When lithium copper bismuth sulfide (LiCu<sub>2</sub>BiS<sub>4</sub>) (No. 121) is calculated with PET-MAD-S 1.6 (machine-learned potential), the bulk elastic modulus is 53 GPa.
We ran WC on CdZn3SSe3 (P3m1) and found that its calculated VBM–CBM gap is 0.7 eV.
When Ca2SnSe3 (Immm) is calculated with DFT-PBEsol, the highest zone-center phonon frequency of the computed cell is 219.2 cm-1.
When intermetallic Zr<sub>3</sub>Ga (No. 223) is calculated with DFT-PBEsol, the ν<sub>H</sub> is 0.281, the longitudinal acoustic velocity (polycrystalline average) is 5.105 km/s, the transverse elastic wave velocity in the polycrystal is 2.818 km/s and the Debye temperature derived from elastic moduli is 344.0 K.
We ran DFT-HSE06 on BaOTeZn (No. 156) and found that its calculated VBM–CBM gap is 2.8 eV.
We ran DFT-r2SCAN on Al<sub>2</sub>NP<sub>5</sub>Si<sub>2</sub>Sr<sub>2</sub> (No. 1) and found that its highest zone-center phonon frequency of the computed cell is 763.3 cm-1.
We ran DFT (LDA) on lead bismuth sulfide (PbBi<sub>2</sub>S<sub>4</sub>) (No. 166) and found that its atomic volume is 25 Å³ per atom. When PbBi2S4 (Pnma) is measured, the volume is 24.86 Å³/atom (diffraction).
We ran SevenNet-l3i5 (machine-learned potential) on potassium copper gallium fluoride (K<sub>2</sub>CuGaF<sub>6</sub>) (No. 12) and found that its E<sub>f</sub> is -2.4 eV per atom.
When H4SnP2F2 (C2/m) (-3% biaxial strain in the (001) plane) is calculated with r2SCAN+D3(BJ), the maximum first-shell H–neighbour separation r<sub>max</sub> is 1.412 angstrom and the strain perpendicular to the (001) plane is 3.535 %.
We ran DFT-r2SCAN on intermetallic TiRhCuGa (No. 216) and found that its DOS within ~0.2 eV of E<sub>F</sub> is 0.757 states/eV per atom and its mean Fermi velocity ⟨v<sub>F</sub>⟩ is 3.040 10⁵ m/s.
When lithium zinc indium selenide (LiZnInSe<sub>3</sub>) (No. 1) is calculated with DFT-HSE06, the atomic volume is 25 Å³ per atom.
When sodium nitrite (NaNO<sub>2</sub>) (No. 44) is calculated with DFT-HSE06, the E<sub>f</sub> is -0.9 eV per atom. In experiments on NaNO2 (Imm2), the formation enthalpy is -358.65 kJ/mol (298 K).
We ran BEEF-vdW on intermetallic Mg<sub>3</sub>Ti<sub>3</sub>In<sub>2</sub> (No. 38) and found that its DOS within ~0.2 eV of E<sub>F</sub> is 0.773 states/eV per atom.
We ran DFT-r2SCAN on intermetallic CrAu<sub>2</sub>Pd (No. 123) and found that its lowest zone-center optical phonon frequency (negative if imaginary) is 93.84 cm-1.
We ran DFT-PBEsol on intermetallic AgZn<sub>2</sub> (No. 164) and found that its E<sub>f</sub> is 0.0 eV per atom.
When LaPdZnGe2 (I-4m2) is calculated with DFT-HSE06, the atomic volume is 19 Å³ per atom.
We ran DFT-r2SCAN on C<sub>5</sub>NbSi<sub>3</sub>Ta (No. 156) (1.5 GPa) (remark: doubtful: the average over energy may be far from the value at the Fermi level itself, and can even change the other way) and found that its DOS within ~0.2 eV of E<sub>F</sub> is 0.314 states/eV per atom.
When intermetallic In<sub>8</sub>SnPb (No. 12) (biaxial ε<sub>∥</sub> = -1.6%, (010) plane) is calculated with HSE12s, the atomic volume is 27 Å³ per atom.
When Pt3RhCu2Al6 (I4mm) (+2% biaxial strain in the (001) plane) is calculated with DFT-HSE06 (remark: doubtful), the ΔE vs. the undeformed cell is 7.148 meV/atom.
When intermetallic HfTiMoPd (No. 99) is calculated with PET-OMat-S (machine-learned potential), the isotropic shear modulus μ (Hill approximation) is 49.63 GPa, the VRH Young's modulus is 134.4 GPa, the c<sub>11</sub> is 224.9 GPa, the c<sub>12</sub> is 136.1 GPa, the c<sub>13</sub> is 104.8 GPa and the c<sub>33</sub> is 240.9 GPa.
When Pd2AuGaSn (P3m1) is calculated with DFT-PBEsol, the E<sub>f</sub> is -0.4 eV per atom.
When yttrium tantalum arsenide (YTaAs) (No. 139) (biaxial ε<sub>∥</sub> = +2.25%, (001) plane) is calculated with HSEsol, the lowest zone-center optical phonon frequency (negative if imaginary) is 123.1 cm-1.
When intermetallic Zr<sub>4</sub>AuIn<sub>3</sub> (No. 123) is calculated with SevenNet-l3i5 (machine-learned potential), the atomic volume is 22 Å³ per atom.
We ran DFT-r2SCAN on magnesium zinc telluride (MgZn<sub>5</sub>Te<sub>6</sub>) (No. 162) and found that its mass per unit volume is 6.388 g/cc, its avg. NN distance r<sub>NN</sub> is 2.878 angstrom, its lattice parameter along the a axis is 7.102 angstrom, its c-axis lattice parameter is 6.646 angstrom, its mean nearest-neighbour (NN) distance of magnesium for a coordination number of 6 is 2.935 angstrom and its mean nearest-neighbour (NN) distance of zinc for a coordination number of 6 is 2.884 angstrom.